First-principles data

Formula; Space group; Functional; Volume [Å³/atom]; measured
triclinic Rh₄SnBi₄Sb₃; P1; r2SCAN+rVV10; 23; -
monoclinic Hf₂Ta₄Rh₅Ir₂Sb₇; C2; r2SCAN meta-GGA; 21; -
rhombohedral Al₅Rh₃O₁₂; R3; r2SCAN meta-GGA; 9; -
rhombohedral Ca₂Zr₃O₈; R3̄m; r2SCAN meta-GGA; 14; -
CaAl2S4; R-3m; rev-vdW-DF2; 22; -
tetragonal Ba₃CaLaFe₅O₁₃; P4/mmm; r2SCAN+U; 13; -
orthorhombic CsIr₄Si₄; Cmmm; r2SCAN meta-GGA; 27; -
Cs3Al11O18; P21/m; r2SCAN+rVV10; 12; -
rhombohedral SrNi₂V₂O₈; R3̄; r2SCAN+U; 12; SrNi2V2O8 (I41cd): volume = 11.84 Å³/atom (diffraction)
tetragonal chromium disilicide (CrSi₂); I4/mmm; r2SCAN meta-GGA; 12; CrSi2 (P6422): volume = 12.02 Å³/atom (diffraction)
YZrF7; P21; r2SCAN meta-GGA; 15; -
tetragonal Cu₅Zn₄Si; I4/mmm; r2SCAN meta-GGA; 13; -
TlSi3As3; P63/m; r2SCAN+rVV10; 25; -
triclinic Ca₁₂Hf₅GeO₂₄; P1̄; r2SCAN meta-GGA; 13; -
rhombohedral CaSn₃; R3̄m; r2SCAN meta-GGA; 32; CaSn3 (Pm-3m): volume = 26.49 Å³/atom (diffraction)
trigonal Bi₆Al₅IrW₆O₃₆; P321; r2SCAN meta-GGA; 12; -